Simulation summary

PBE gives Pb2GaSbO6 in P4/mmm, no. 123 (-2% biaxial strain in the (100) plane) a calculated minimum direct energy gap of 0.592 eV. LAK gives YInGa2O6 in P-3m1 (-1.5% biaxial strain in the (0001) plane) a CBM effective mass of 0.33 mₑ. rev-vdW-DF2 predicts that NbWTe4 in P-6m2, no. 187 (+1% biaxial strain in the (0001) plane) has an ε_zz (z normal to the (0001) plane) of -0.698 %. PBE gives BaMnPBi in I4/mmm, no. 139 (-1.5% uniaxial strain along [001]) (remark: not the ground state) a total magnetic moment per atom of 0.9 μB per atom. PBEsol gives Mo6PbS8 Chevrel phase a V/N of 18 Å³/atom. Experimentally, it has a volume of 18.63 Å³/atom (diffraction). revPBE predicts that NbTaSi2 in Pmm2, no. 25 (at 2.5 GPa) has a density of electronic states g(E) within roughly 0.4 eV on either side of the Fermi level of 0.469 states/eV per atom. LDA predicts that Ru3O8 in Cmmm has a formation energy from the elements of -1.2 eV atom⁻¹. PBEsol predicts that CuGaOSe in P3m1, no. 156 (on the lattice of CuGaOTe) has a ⟨d_NN⟩ of 2.213 Å and a mean bond length between the Se site and its 4 nearest neighbours of 2.438 Å. GW (G₀W₀@PBE) predicts that 2H-SnS2 (+3% biaxial strain in the (0001) plane) has a calculated minimum direct energy gap of 1.718 eV. When unstrained SnS2 (CdI2 type (C6), P-3m1) is measured, the smallest direct gap is 2.88 eV (direct transition, optical absorption). PW91 gives a sheet of HfSSe (+0.8% biaxial strain in its plane) a calculated minimum direct energy gap of 1.631 eV. PBEsol gives HfTi3C2N2 in Pmm2, no. 25 a V/N of 10 Å³/atom. LDA predicts that Al3NAsSb in P3m1, no. 156 (remark: without LO-TO splitting) has a highest Γ-point phonon frequency of 671 cm-1. r2SCAN predicts that Pd in Fm-3m, no. 225 has an elastic stiffness c44 of 65.09 GPa. Experimentally, it has a C44 of 71.7 GPa (single crystal). PET-OMat-S (machine-learned potential) predicts that vysotskite (PdS) in P4_2/m, no. 84 has a V/N of 18 Å³/atom. As measured, it has a volume of 17.08 Å³/atom (diffraction). LAK predicts that MoSnS2Se2 in P3m1, no. 156 (remark: doubtful: it includes the strain energy of another functional's geometry) has a formation energy from the elements of -0.4 eV atom⁻¹. WC predicts that Tb2BiO2 in I4/mmm, no. 139 (+3% biaxial strain in the (100) plane, other dimensions held) has a density of electronic states g(E) within roughly 0.2 eV on either side of the Fermi level of 2.297 states/eV per atom, a spin polarization P close to the Fermi level of -94.30 % and a maximum local spin moment of 5.824 μ_B. PBE predicts that GeSi3O8 in Pmmm, no. 47 (-1% uniaxial strain along [001]) has a V/N of 9 Å³/atom. mBJ predicts that Cd2SeTe in P-4m2 (-0.8% biaxial strain in the (001) plane) has a calculated band gap E_g of 1.7 eV. LDA gives ScZrRu3Ni3 in P-4m2, no. 115 (at 2.5 GPa) a density of electronic states g(E) within roughly 0.2 eV on either side of the Fermi level of 0.969 states/eV per atom. SevenNet-0+D3(BJ) (machine-learned potential) gives Bi2InGaO6 in P-6m2, no. 187 a min. optical phonon freq. at Γ (imag. as negative) of 48.02 cm-1. PBEsol gives a freestanding sheet of ZrNCl (-1.5% uniaxial strain in its plane, at right angles to a shortest lattice vector) a min. optical phonon freq. at Γ (imag. as negative) of 120.2 cm-1. LDA gives tausonite (SrTiO3) (remark: doubtful: it includes the strain energy of another functional's geometry) an energy relative to the P63/mmc phase of -54.48 meV/atom. PET-MAD-S 1.6 (machine-learned potential) gives a freestanding sheet of WS2 a min. optical phonon freq. at Γ (imag. as negative) of 289.6 cm-1. PBE predicts that PtWS2Te2 in P3m1 has a density of electronic states g(E) within roughly 0.2 eV on either side of the Fermi level of 0.505 states/eV per atom.